GeBiSbTe4, sheet, +1.5% uniaxial strain along a shortest lattice vector by HSE06@PBE => theoretical minimum vertical band gap 0.896 eV
zircon-type yttrium orthovanadate by DFT (PBEsol) => lowest zone-center optical phonon frequency (negative if imaginary) 87.94 cm-1, mean high-frequency relative permittivity 4.319, directionally averaged long-wavelength refractive index 2.078, birefringence n<sub>∥</sub> − n<sub>⊥</sub> relative to the optic axis 0.210 [observed: refractive index = 1.97 (at 800 nm), size of the birefringence = 0.2268 (single crystal, at 589 nm, positive uniaxial)]
ordered Sr<sub>0.5</sub>Ca<sub>0.5</sub>TiO<sub>3</sub> (I-42m) by DFT (PBE) (remark: doubtful) => m<sub>h</sub>* (harmonic average over directions) 1.869 m₀
VSe (Fm-3m), started as rocksalt by DFT-LDA (remark: not the ground state) => theoretical energy gap 0.00 eV
Sr<sub>2</sub>ScNbO<sub>6</sub> (P4/mmm) by AM05 => m<sub>h</sub>* (harmonic average over directions) 1.473 m₀
NbWCN (P3m1) by r2SCAN meta-GGA => atomic volume 10.8 Å3/atom
InGaAl2P4 (Pm) by DFT (PBE) => E<sub>form</sub> -0.46 eV/atom
TaNb (Cmmm), on the lattice of TaW by DFT-LDA => mean NN distance 2.742 Å, avg. NN distance at the Nb site (8 neighbors) 2.757 Å
HoMnIn<sub>4</sub> (Pmma) by DFT (PBE) (remark: 4f levels left out) => theoretical gap between occupied and unoccupied bands at the sampled k-points (may overestimate the band gap, reported as 0 below 0.1 eV) 0.00 eV
δ-titanium nitride, under biaxial strain of +0.75% in the (001) plane by DFT-LDA => atomic volume 9.3 Å3/atom [observed: unstrained TiN (Fm-3m): volume = 9.49 Å³/atom (diffraction)]
PbGa<sub>2</sub>Te<sub>4</sub> (I-4m2), at a pressure of 3 GPa by revPBE => theoretical energy gap 0.00 eV
MgSc<sub>2</sub>PbO<sub>6</sub> (P-6m2) by DFT (PBE) => E<sub>form</sub> -2.35 eV/atom
CaTlScN<sub>2</sub> (R3m) by DFT (PBEsol) => lattice parameter along the a axis 3.403 Å, cell parameter along the c axis 23.32 Å, density ρ 6.760 g/cm^3, mean NN distance 2.259 Å
V<sub>3</sub>Pb (P6<sub>3</sub>/mmc) by r2SCAN meta-GGA => mean density of states in a window of roughly ±0.2 eV centred on E<sub>F</sub> 1.158 states/eV per atom
lithiophilite (lithium manganese phosphate) by DFT (PBEsol) (remark: not the ground state) => lattice parameter along the a axis 10.39 Å, b-axis lattice constant 6.078 Å, cell parameter along the c axis 4.719 Å, density ρ 3.497 g/cm^3, mean NN distance 1.708 Å, shortest O nearest-neighbour distance 1.534 Å [observed: a = 10.456 Å (olivine, powder XRD, on the paper's own axes), density = 3.5 g/cm³ (lithiophilite)]
La<sub>2</sub>LuAl<sub>3</sub>O<sub>9</sub> (Cmmm), at a pressure of 6 GPa by LAK => effective mass of electrons 0.52 m₀
Li3W4O12 (Im-3m) by DFT (PBEsol) => atomic volume 11.9 Å3/atom
V<sub>4</sub>CoAs (P4/mcc) by DFT (PBE) => net magnetization 0.00 μ_B/atom
rhombohedral CrRuO₃ (chromium ruthenium oxide) (#161) by DFT (PBE) (remark: not the ground state) => net magnetization 0.00 μ_B/atom
CuGaSSe (Cc), under biaxial strain of -1.2% in the (100) plane by RPBE => theoretical energy gap 0.46 eV [observed: unstrained CuGaSSe (I-42d): band gap = 2.08 eV (experimental value quoted from Samanta)]
zirconium germanate (P2<sub>1</sub>/c) by MACE-MPA-0 (machine-learned potential) (remark: without LO-TO splitting) => highest optical phonon frequency at Γ 733 cm-1 [observed: ZrGeO4 (I41/a): highest zone-centre phonon = 802 cm⁻¹ (powder, Raman spectroscopy)]
Hf<sub>2</sub>CoPt<sub>3</sub>Si<sub>4</sub> (C222) by MACE-MPA-0 (machine-learned potential) (remark: without LO-TO splitting) => highest optical phonon frequency at Γ 501 cm-1
K2MnSi3O9 (R3) by r2SCAN meta-GGA => maximum local spin moment 2.930 μB
ordered Sn<sub>0.4375</sub>Ge<sub>0.1875</sub>Si<sub>0.375</sub> (Pm), under biaxial strain of +3% in the (010) plane by r2SCAN+SOC => mean density of states in a window of roughly ±0.4 eV centred on E<sub>F</sub> 0.162 states/eV per atom